{"formula": "Au-Cu-Sn compound Au3Cu3Sn2", "sg": "P-6m2", "case": "-1% (0001) biaxial strain", "xc": "r²SCAN+SOC", "electronic density of states near the Fermi level (within about 0.2 eV) [states/eV per atom]": 0.254}
{"formula": "O2PbTeTi", "sg": "I4mm", "case": "pressure: 10 GPa", "xc": "DFT-r2SCAN", "electronic density of states near the Fermi level (within about 0.2 eV) [states/eV per atom]": 0.245}
{"formula": "GePdPt3Si3", "sg": "Pm", "case": "-1.5% (100) biaxial strain", "xc": "DFT-r2SCAN", "electronic density of states near the Fermi level (within about 0.2 eV) [states/eV per atom]": 0.236, "ΔE vs. the undeformed cell [meV atom⁻¹]": 5.782, "average in-plane stress (σ_xx + σ_yy)/2 (tensile > 0) [GPa]": -4.082}
{"formula": "La2NP", "sg": "R-3m", "xc": "PW91", "remark": "doubtful", "electronic density of states near the Fermi level (within about 0.2 eV) [states/eV per atom]": 0.122}
{"formula": "barium manganese phosphide (BaMn2P2)", "sg": "I4/mmm", "measured": "BaMn2P2 (ThCr2Si2-type tetragonal, I4/mmm): ordered moment 4.2 μB (powder, for Mn, neutron diffraction)", "xc": "DFT-PBE", "electronic density of states near the Fermi level (within about 0.2 eV) [states/eV per atom]": 0.601, "spin polarisation near the Fermi level [%]": -36.72, "maximum site-projected spin moment [μB]": 1.443}
{"formula": "GePt2Si", "sg": "P2_1/m", "case": "+0.5% (010) biaxial strain", "xc": "RPBE", "electronic density of states near the Fermi level (within about 0.2 eV) [states/eV per atom]": 0.266}
{"formula": "W2B", "sg": "I4/mcm", "xc": "SCAN", "electronic density of states near the Fermi level (within about 0.2 eV) [states/eV per atom]": 0.531}
{"formula": "C2SiTa", "sg": "P3m1", "xc": "RPBE", "electronic density of states near the Fermi level (within about 0.2 eV) [states/eV per atom]": 0.283}